Comparing methods with experiment: lattice constant a

B2 YAu (Pm-3m). Calculations give 3.592 Å with hybrid DFT (HSE06), 3.593 Å with PBE0, 3.55 Å with DFT (PBEsol), 3.559 Å with PBE+D3 and 3.604 Å with DFT (PBE). Experiment gives 3.559 Å (CsCl type, 298 K).

VAu4 (I4/m). Calculations give 6.517 Å with DFT (PBE) and 6.399 Å with DFT (PBEsol). In the lab it is 6.4 Å (Ni4Mo type).

Sr2Cu3Se2O2 (I4/mmm). Calculations give 3.97 Å with DFT (r2SCAN). Measurements give 3.971 Å (powder neutron diffraction).

Li2MoF6 (P42/mnm). Calculations give 4.741 Å with DFT (PBE). Experiment gives 4.686 Å (diffraction).

cubic antiperovskite Mn3InN. Calculations give 4.08 Å with DFT (r2SCAN). Experiment gives 4.029 Å (295 K) and 4.021 Å (cubic, 298 K).

GdCrO4 (I41/amd). Calculations give 7.163 Å with DFT (PBEsol). Experiment gives 7.204 Å (diffraction).

TaN (P-6m2). Calculations give 2.904 Å with DFT-LDA. In the lab it is 2.934 Å (powder XRD refinement) and 2.933 Å (WC type, formed under pressure).

YbNi2B2C (I4/mmm). Calculations give 3.496 Å with DFT (r2SCAN). In the lab it is 3.487 Å (body-centred tetragonal LuNi2B2C-type, single crystal, 300 K, single-crystal X-ray diffraction), 3.478 Å (295 K, neutron powder diffraction), 3.483 Å (298 K) and 3.474 Å (298 K).

fluorite-type NbH2 (Fm-3m). Calculations give 4.556 Å with DFT (PBE), 4.515 Å with DFT (PBEsol) and 4.545 Å with DFT (r2SCAN). In the lab it is 4.562 Å (CaF2 type) and 4.56 Å (fluorite).

O3-NaCrO2 (R-3m). Calculations give 3.022 Å with DFT (PBE) and 2.989 Å with DFT (PBEsol). In the lab it is 2.96 Å (O3), 2.975 Å, 2.968 Å (α-NaFeO2 type) and 2.972 Å (O3-type layered, 300 K, hexagonal setting, synchrotron powder XRD).

Ca3RhFeO6 (R-3c). Calculations give 9.222 Å with PBE+U and 9.153 Å with hybrid DFT (HSE06). Measurements give 9.196 Å (powder X-ray diffraction) and 9.188 Å (diffraction).

Pd4Se (P-421c). Calculations give 5.219 Å with DFT (PBEsol) and 5.276 Å with DFT (r2SCAN). Experiment gives 5.23 Å, 5.232 Å (tetragonal), 5.23 Å and 5.234 Å (tetragonal).